Computed values

According to PET-OMat-S (machine-learned potential), GeSSn₄Te₄ [R3m, #160] has a compression modulus of 28 GPa.

According to SevenNet-l3i5 (machine-learned potential), InSeTeY [R3m, #160] has a compression modulus of 25 GPa.

At the PBE level, rock-salt TiN [Fm-3m] shows a compression modulus of 278 GPa. Measurements on it find a bulk modulus of 277 GPa.

At the MACE-MPA-0 (machine-learned potential) level, As₂In₃P [I-4m2, #119] shows a compression modulus of 58 GPa.

At the PET-OMAD-S (machine-learned potential) level, Al₆TaW [C2/m, #12] shows a compression modulus of 137 GPa.

According to vdW-DF2, rock-salt SSn has a compression modulus of 47 GPa. Experiment gives SSn (Pnma) a bulk modulus of 36.6 GPa (synchrotron powder XRD under pressure).

At the PBEsol level, LaZn [Pm-3m, #221] (in the unit cell of YZn) shows a compression modulus of 89 GPa.

At the r²SCAN+rVV10 level, CdMg₃ [Pm-3m, #221] shows a compression modulus of 45 GPa.

At the MACE-MPA-0 (machine-learned potential) level, AgCo3 [Pm-3m] (on the lattice of RhCo3) shows a compression modulus of 218 GPa.

At the r2SCAN level, Ca₃In₂ [P4/mbm, #127] shows a compression modulus of 32 GPa.

According to MACE-MPA-0+D3(BJ) (machine-learned potential), PSbSnZn [I2₁2₁2₁, #24] has a compression modulus of 63 GPa.

At the EAM (force field) level, Ni3Au [Pm-3m] shows a compression modulus of 146 GPa.

According to PET-OMat-S (machine-learned potential), As₃Cd₂Na₅ [I4/mmm, #139] has a compression modulus of 30 GPa.

According to GFN1-xTB (tight binding), Ga5InP6 [P3m1] has a compression modulus of 71 GPa.

At the AM05 level, bcc Mo shows a compression modulus of 283 GPa. When it is measured, the bulk modulus is 261.2 GPa.

At the SevenNet-0 (machine-learned potential) level, C₂SiW [Cm, #8] shows a compression modulus of 254 GPa.